Sr3Tm2S6 in No. 167 by HSE06 => formation enthalpy -2.3 eV/atom
CsBaI3 in No. 62 by PBE => total magnetic moment per atom 0.0 Bohr magnetons per atom
Fe2Ir2Al in No. 139, transition: Curie by PBE linear response, Monte Carlo => Curie temperature from linear-response exchange parameters 792 K
LiOH·H2O in No. 6 by r2SCAN+rVV10 => formation enthalpy -1.4 eV/atom [expt.: LiOH(H2O) (C2/m): formation enthalpy -788.01 kJ/mol (298.15 K)]
CdI2 (cadmium iodide) in No. 166 by HSE06+D3 => atomic volume 34 Å³ per atom [expt.: CdI2 (P3m1): volume 35.47 Å³/atom (diffraction)]
K2MgSnO4 in No. 82 by r2SCAN => formation enthalpy -2.0 eV/atom
WMnFe in No. 74 by r2SCAN => formation enthalpy 0.1 eV/atom
Li3Sr2NbN4 in C2/c by r2SCAN => formation enthalpy -1.0 eV/atom
CuFe2Ge2N5 in No. 5 by r2SCAN => max. AM spin splitting 0.21 eV, average altermagnetic spin splitting 0.045 eV, stabilization energy of the best altermagnetic state over the best non-altermagnetic state 28.7 meV per magnetic atom
KTaCl6 in C2/m by r2SCAN+rVV10 => atomic volume 29 Å³ per atom
Pb2GeSiO6 in No. 146 by r2SCAN+rVV10 => compression modulus 49 GPa
Rb2AgFeF6 in Fm-3m by HSE06 => calculated energy band gap 3.8 eV
ScMn2 in Cmcm by r2SCAN => compression modulus 66 GPa
LuCoSi in P-62m by r2SCAN => atomic volume 16 Å³ per atom
DyRh4Tl3 in Im-3m by r2SCAN => volumetric mass density 13.77 g cm⁻³, decomposition energy (negative if stable) 42 meV atom⁻¹, DOS at the Fermi level 0.57 per eV per atom
CrZnSbTe in No. 160 by r2SCAN (remark: the magnetic order is undecided) => total magnetic moment per atom 0.0 Bohr magnetons per atom